First-principles data

Compound; Symmetry; System; Functional; Result; measured
cubic Sm3S4; I-43d; -; the free ion's multiplets; free-ion μ_eff of the f ion at room temperature 2.3 μB; -
AgGaS2; P2/m; -; r²SCAN; magnetization M 0.00 μB/atom; -
rhombohedral GdAlO2; R-3m; -; r²SCAN; ΔHf -2.80 eV/atom; -
orthorhombic CuBe4O5; Ama2; -; r2SCAN+U; bulk elastic modulus 216 GPa; -
monoclinic Sr2YBiSe5; C2/m; -; r2SCAN+rVV10; average volume per atom 30.9 Å3/atom; -
K2SrRu2O7; I4/mmm; -; r²SCAN; "max. atomic moment 1.27 μB; μ_0M_s 0.00 T; FM stabilisation energy against the most favourable competing order -109 meV per magnetic atom"; -
tetragonal NiSn2Te3; P4/mmm; -; r2SCAN+rVV10; theoretical energy band gap 0.00 eV; -
rhombohedral CaVN2; R-3m; -; PBEsol+DMFT at 600 K; magnetic-ion character at the poorer band edge in DMFT, set to 0 if gapless or if a wide band determines the gap 0.00 %; -
orthorhombic NaTlTa2O6; Pnma; -; r2SCANh; ΔHf -2.64 eV/atom; -
antifluorite Be2C; -; -; diffusion Monte Carlo on cohesion (with LDA's fixed nodes, against r2SCAN+rVV10); diffusion Monte Carlo correction to the cohesive energy -0.41 eV/atom; -
half-Heusler LiMgBi; F-43m; -; AFQMC on cohesion (with the RPA's size correction); "AFQMC cohesive energy 2.52 eV/atom; ratio of the correlation contribution to the total cohesive energy 47 %"; -
hexagonal WO2; P6_3/mmc; -; r2SCAN+rVV10; average volume per atom 11.3 Å3/atom; WO2 (P21/c): volume 11.09 Å³/atom (diffraction)
ZnB2O4; R-3; -; HSE06; ΔHf -2.19 eV/atom; -
cubic RbBaAs; F-43m; -; HSE06; theoretical direct band gap 1.83 eV; -
Cu2RuO6; P-1; -; r²SCAN; average volume per atom 15.2 Å3/atom; -
V2CrAl; F-43m; -; r²SCAN; "shear modulus G 84 GPa; elastic modulus (E) 203 GPa"; -
monoclinic Ti2BC(112) slab; C2/m; -; r²SCAN; specific surface energy 2.82 J/m2; -
In3Al5As8; C2; -; HSE06; average volume per atom 24.8 Å3/atom; -
monoclinic Ba3Zn2O5; P2_1/c; -; r2SCAN+rVV10; ΔHf -2.42 eV/atom; -
orthorhombic MnRhB; Amm2; -; r²SCAN; average volume per atom 11.3 Å3/atom; -
cubic Sc4CoPd3Bi4; P-43m; double counting: fixed, bands: pbesol, kelvin: 600; PBEsol+DMFT at 600 K with a fixed double counting, paramagnetic; "energy gap from paramagnetic DMFT 0.0 eV; DMFT mass enhancement 1/Z 1.25; DMFT-calculated electronic heat capacity coefficient per f.u. 21.4 mJ/(mol K²); largest dynamically screened local magnetic moment along a single axis in the paramagnetic phase (DMFT) 0.34 μB; maximum root-mean-square z component of the instantaneous local moment in DMFT 1.38 μB"; -
orthorhombic Sr2CuO3; Immm; -; r2SCAN+U; bulk elastic modulus 108 GPa; -
orthorhombic Cr2CuAs2; Immm; -; r2SCAN+rVV10; theoretical energy band gap 0.00 eV; -
α-LiFe5O8; -; -; r²SCAN; magneto-elastic coupling magnitude calculated with r2SCAN 1.10 MJ/m³; -